Calculated properties

At the AM05 level, Cs2SiS3 (C2/m) (-2.25% strain applied along the [010] axis) shows a calculated bandgap energy of 2.9 eV.

At the rev-vdW-DF2 level, Hf5In (P4/mmm) shows a calculated bandgap energy of 0.0 eV.

Experimentally, BaS2 (C2/c) has a band gap of 2.72 eV (nanostructure, diffuse reflectance). At the DFT (LDA) level, BaS2 (I4/mcm) shows a calculated bandgap energy of 1.0 eV.

According to hybrid DFT (HSE06), Ti3Fe (Immm) has a calculated bandgap energy of 0.0 eV.